At the SevenNet-0 (machine-learned potential) level, In6P3Sb2As in Cm shows a θD from the mean sound velocity of 181.9 K. At the RPBE level, the (010) surface of gallium orthoniobate in Cmmm (film thickness 6.7 Å) shows an electron affinity (EA) of 4.13 eV. According to GGA-PBE, ordered Cs1.5K0.5TaCl6 in P-4m2 has a volume per atom of 32.1 Å3/atom. At the GGA-PBEsol level, Y3BiO4SeS in Amm2 shows a B0 of 89 GPa. According to GGA-PBE, the (010) surface of NiIrSi2 in Pmc2_1 (film thickness 17.9 Å) has a surface energy γ of 2.59 J/m². At the SevenNet-0 (machine-learned potential) level, the (001) surface of W2VSi6 in Fmmm (film thickness 6.8 Å) shows a surface energy γ of 1.47 J/m². According to GGA-PBE, the (10-10) surface of MoRuP in P-62m (15.7 Å film) has a density of states within about 0.2 eV of the Fermi energy of 0.921 states/eV per atom. Measurements on undoped GeSe (orthorhombic) find a band gap of 1.2 eV (approximate value). At the HSE06@PBE level, neutral O_i in rhombohedral germanium(II) selenide (32 atoms/cell) shows a computed widest DOS gap near the Fermi level EF of 0.841 eV and a computed energy separation between the highest filled and lowest empty states of 0.841 eV. According to LDA (VWN), Na9SbP2 in Immm has a computed E_gap of 0.43 eV. According to GGA-PBE, neutral V_As in Ga3AsSb2 in P3m1 (24-atom supercell under +3% (0001) biaxial strain ({111} of the parent cubic lattice), pure-element chemical potentials) (remark: doubtful: it includes the strain energy of another functional's geometry) has a formation enthalpy of 2.13 eV. As measured, Bi2Te2S (R-3m) has a band gap of 0.22 eV (polycrystal, from the Seebeck coefficient against temperature). At the HSE06@PBE level, Bi2Te2S in R3m shows a computed Eg^dir of 0.966 eV. At the HSE level, the (100) surface of zirconium silicon telluride in P4/nmm (film thickness 3.7 Å) shows a work function Φ of 4.76 eV. According to PBE+D3(BJ), a vanadium substitutional on zirconium in ZrTi2S6 in P-3m1 (sublattice concentration 1/4) (remark: doubtful) has a total spin moment per cell of 0.320 Bohr magnetons and a largest on-site spin moment of 0.475 Bohr magnetons. At the SevenNet-0 (machine-learned potential) level, a neutral Se-on-Pd antisite in PdSe2 in Pa-3 (24-atom cell, Pd-rich) shows a formation enthalpy of 1.81 eV. According to MACE-MPA-0 (machine-learned potential), Pt2B in P6_3/mmc has a volume per atom of 13.2 Å3/atom. As measured, Cu (Fm-3m) has a mean surface energy of 1.75 J/m² (in ultra high vacuum or helium). According to MACE-MPA-0 (machine-learned potential), the (110) surface of fcc copper (film thickness 7.5 Å) has a surface energy γ of 1.51 J/m². According to GGA-PBE, the (11-20) surface of InBP2 in R3m (film thickness 3.7 Å) has a computed E_gap of 1.17 eV. According to r2SCAN+rVV10, ordered ZrVGe0.5Si0.5 in P4mm has a density of states within about 0.4 eV of the Fermi energy of 0.474 states/eV per atom. When CuSbS2 (Pnma) is measured, the formation enthalpy is -127 kJ/mol (at 298 K, by electromotive force measurements). At the GGA-PBE level, chalcostibite copper antimony disulphide (remark: doubtful: it includes the strain energy of another functional's geometry) shows a formation enthalpy of -0.21 eV/atom. At the GGA-PBE level, a neutral Ge vacancy (site 3 of 3) in Ge3Si5 in R3m (32-atom cell) shows a mean outward NN displacement Δr around the defect of -0.142 angstrom and a largest displacement of a host atom of 0.241 angstrom. At the GGA-PBE level, the (11-20) surface of VNbN2 in P3m1 (film thickness 4.7 Å) shows a surface energy γ of 1.26 J/m². According to PET-OMAD-S+D3(BJ) (machine-learned potential), MoW2S3Se3 in Cm has a B0 of 74 GPa. According to GGA-PBE, the (11-20) surface of θ-tantalum(III) nitride in P-6m2 (film thickness 7.3 Å) (remark: doubtful: it includes the strain energy of another functional's geometry) has a surface energy γ of 3.13 J/m². According to GGA-PBEsol, neutral V_In in ordered Al0.75In0.25Sb in P-43m (32 atoms/cell) has a computed widest DOS gap near the Fermi level EF of 0.703 eV and a computed energy separation between the highest filled and lowest empty states of 0.000 eV.